DFT results

bridgmanite (magnesium metasilicate) (Pnma, orthorhombic), compare: structure / LDA against the same structure relaxed again / ΔE (LDA) relative to the lower-lying structure reported for this attempt: 109 meV per atom
CuTe2Cl (Cmce, orthorhombic) / optB86b-vdW / average volume per atom: 26.4 Å^3/atom; vs lab value: CuTe2Cl (P21/c): volume = 27.39 Å³/atom (diffraction)
Gd2IrO5 (Pnma) / r2SCAN / density: 8.66 g/cc / decomposition energy (negative if stable): 177 meV per atom / E_coh per atom: 6.20 eV per atom
tribarium tungstate (Fm-3m, cubic) / r2SCAN / magnetic moment: 0.00 Bohr magnetons per atom
Mn3Ge (Pm-3n, cubic) / r2SCAN / average volume per atom: 14.0 Å^3/atom
HfMnSiH (P4/nmm, tetragonal), (001) surface / r2SCAN / surface energy: 1.69 J/m²
CuV4O10 (C2/m, monoclinic) / r2SCAN / ΔE_f: -2.33 eV per atom
CaSn2As2 (R-3m, rhombohedral) / r2SCAN / bulk modulus K: 46 GPa
CoIr2S5 (P63/mmc) / r²SCAN+rVV10 / density: 7.71 g/cc / decomposition energy (negative if stable): 124 meV per atom / E_coh per atom: 4.86 eV per atom / N(E_F): 0.41 per eV per atom
MnP-type RhSb / r2SCAN / magnetic moment: 0.00 Bohr magnetons per atom
LaScSnO5 (Pbam, orthorhombic) / r²SCAN+rVV10 / density: 5.85 g/cc / E_coh per atom: 6.42 eV per atom
GdRuO3 (Cmcm, orthorhombic), double counting: following, bands: pbesol, kelvin: 600 / PBEsol+DMFT at 600 K / proportion of the DMFT states at the poorer bandgap edge belonging to one kind of magnetic ion: 0.00 %
KNa2MnGa2O6(OH)4 (P1, triclinic) / r2SCAN / bulk modulus K: 33 GPa
ZnSiP2 (P-4m2), no spin / r²SCAN+rVV10 / computed minimum vertical gap between the valence and conduction bands: 0.99 eV; vs lab value: ZnSiP2 (chalcopyrite, I-42d): smallest direct gap = 2.98 eV (A transition, pseudodirect material)
RhGeAs (Pmn2_1, orthorhombic), non-spin-polarized / r2SCAN / average volume per atom: 16.9 Å^3/atom
Ta4WFe (P-3m1, trigonal) / r2SCAN / average volume per atom: 16.5 Å^3/atom
Au4MoTe4 (P-1, triclinic) / r²SCAN+rVV10 / ΔE_f: -0.06 eV per atom
Nb5Si3 (I4/mcm) / r2SCAN / density: 7.07 g/cc / decomposition energy (negative if stable): -61 meV per atom / E_coh per atom: 6.51 eV per atom / N(E_F): 0.37 per eV per atom; vs lab value: density = 7.11 g/cm³ (α, Cr5B3 type)
Dy2Mn3Si (R-3m, rhombohedral) / r2SCAN / bulk modulus K: 68 GPa
Zn9Be2Mn2As2Te10 (P4_2/nmc, tetragonal) / r²SCAN+rVV10 / average volume per atom: 25.5 Å^3/atom
MgCo3Zn2 (C2/m, monoclinic) / r2SCAN / ΔE_f: -0.03 eV per atom
MgGeBi2 (I-42d, tetragonal), (116) surface / r²SCAN+rVV10 / surface energy: 0.49 J/m²
TaFe3 (Cmcm) / r²SCAN with spin-orbit coupling, self-consistent / magnetic anisotropy constant K (r²SCAN, self-consistent): 4.05 MJ/m³ / magnetocrystalline anisotropy energy (MAE) per magnetic atom from self-consistent r²SCAN calculations: 0.436 meV
aluminum telluride (P3m1, trigonal) / r²SCAN+rVV10 / density: 4.87 g/cc / E_coh per atom: 3.49 eV per atom; vs lab value: Al2Te3 (hexagonal): density = 4.5 g/cm³ (298 K); Al2Te3 (phase not stated): cohesive energy = 3.36 eV per atom (heats of formation)